When In4PAs3 in Amm2 is calculated with PET-OMat-S (machine-learned potential), the mean atomic volume is 28.8 Å^3/atom.
When ordered WS₁.₂₅Te₀.₇₅ in Pm is calculated with PBE+D3(BJ), the mean atomic volume is 20.0 Å^3/atom.
We ran MACE-MPA-0+D3(BJ) (machine-learned potential) on LiBiO₂ in P4mm (+1.5% (100) biaxial strain) and found that its mean atomic volume is 14.5 Å^3/atom. Experiment gives unstrained LiBiO2 (Ibam) a volume of 14.51 Å³/atom (diffraction).
When Ta₂NbP₃ in P6̄ is calculated with DFT (PBE), the mean atomic volume is 18.1 Å^3/atom.
When CaCu5-type lanthanum pentanickel in P6/mmm (+3% (112̄0) biaxial strain) is calculated with PET-OMat-S (machine-learned potential), the mean atomic volume is 14.7 Å^3/atom. Measurements on unstrained LaNi5 (P6/mmm) find a volume of 14.42 Å³/atom (diffraction).
We ran DFT-LDA on orthorhombic perovskite barium titanate and found that its mean atomic volume is 12.4 Å^3/atom. Measurements on it find a volume of 12.85 Å³/atom (diffraction).
When Ca2TaSnO6 in P4/mmm is calculated with MACE-MPA-0 (machine-learned potential), the mean atomic volume is 13.5 Å^3/atom.
We ran DFT (PBE) on CdZnSn₂O₆ in R3 and found that its mean atomic volume is 12.7 Å^3/atom.
When PtCuAsS₂ in Cmc2₁ (uniaxial strain ε = +2.4% along [010]) is calculated with PET-MAD-S 1.6 (machine-learned potential), the mean atomic volume is 17.8 Å^3/atom. As measured, unstrained PtCuAsS2 (Cmc21) has a volume of 17.45 Å³/atom (diffraction).
We ran MS2 on Ca₂LiGe in F4̄3m and found that its mean atomic volume is 24.3 Å^3/atom.
When Sr₄Fe₂O₇ in Cmce is calculated with PBE+U, the mean atomic volume is 14.9 Å^3/atom.
When LaCuSn in P6₃/mmc is calculated with DFT (PBEsol), the mean atomic volume is 24.1 Å^3/atom.
We ran PET-OMat-S (machine-learned potential) on Ti₃Mo₃Al₂C₄ in P3̄m1 (under 8 GPa pressure) and found that its mean atomic volume is 12.1 Å^3/atom.
We ran DFT (r2SCAN) on Ti2MoPt in Fm-3m and found that its mean atomic volume is 15.3 Å^3/atom.
When cubic calcium ruthenium trioxide is calculated with SevenNet-0 (machine-learned potential), the mean atomic volume is 12.2 Å^3/atom. Experiment gives CaRuO3 (Pnma) a volume of 11.29 Å³/atom (diffraction).
When Ba2NbSnO6 in P4/mmm is calculated with DFT (PBEsol), the mean atomic volume is 14.2 Å^3/atom.
We ran DFT-LDA on L12 FeNi3 in Pm-3m and found that its mean atomic volume is 10.2 Å^3/atom. In the lab, FeNi3 (Pm-3m) shows a volume of 11.14 Å³/atom (diffraction).
We ran rigid-ion Morse (force field) on ordered Ge₀.₂₅Si₀.₇₅O₂ in Cmmm (-0.8% (001) biaxial strain) and found that its mean atomic volume is 8.5 Å^3/atom.
We ran PBE+D3 on ordered CGe₀.₅Si₀.₅ in C2/m (under 1.5 GPa pressure) and found that its mean atomic volume is 11.2 Å^3/atom.
When Fe6CoPt in P4/mmm (+0.8% biaxial strain in the (100) plane) is calculated with DFT (PBEsol), the mean atomic volume is 11.9 Å^3/atom.
When MnBi₂Te₄ in R3̄m is calculated with PET-OMat-S+D3(BJ) (machine-learned potential), the mean atomic volume is 30.6 Å^3/atom. In the lab, it shows a volume of 31.69 Å³/atom (diffraction).
When HfZrNb₃CN₄ in Imm2 (-3% (001) biaxial strain) is calculated with PET-OMAD-S (machine-learned potential), the mean atomic volume is 10.7 Å^3/atom.
We ran DFT (PBE) on ordered Sn₀.₂₅Ge₀.₇₅Se in Cm and found that its mean atomic volume is 25.2 Å^3/atom.
We ran PBE+D3 on ordered InP₀.₅Sb₀.₅ in P4̄m2 and found that its mean atomic volume is 30.7 Å^3/atom.
When ordered Ge₀.₁Si₀.₉ in I4̄ is calculated with DFT (PBE), the mean atomic volume is 20.7 Å^3/atom.
We ran PET-MAD-S 1.6 (machine-learned potential) on famatinite-type Cu₃AsSe₄ (uniaxial strain ε = +3% along [100]) and found that its mean atomic volume is 21.5 Å^3/atom.
We ran MACE-MPA-0 (machine-learned potential) on NbWAl₁₀ in P312 (+2% (0001) biaxial strain) and found that its mean atomic volume is 15.9 Å^3/atom.
We ran PET-OMAD-S (machine-learned potential) on CaYAl₈ in Cmmm and found that its mean atomic volume is 20.1 Å^3/atom.
We ran DFT-LDA on Sc₂InAlN₄ in Pmmm (under 10 GPa pressure) and found that its mean atomic volume is 10.2 Å^3/atom.
When ScB₂N₃ in Cmc2₁ is calculated with DFT (PBEsol), the mean atomic volume is 7.9 Å^3/atom.
When wurtzite InN in P63mc is calculated with DFT-LDA, the mean atomic volume is 15.1 Å^3/atom. Experiment gives it a volume of 15.39 Å³/atom (diffraction).
When Ag₃Cd in Pnnm (+0.5% (100) biaxial strain) is calculated with PET-OMat-S (machine-learned potential), the mean atomic volume is 18.7 Å^3/atom.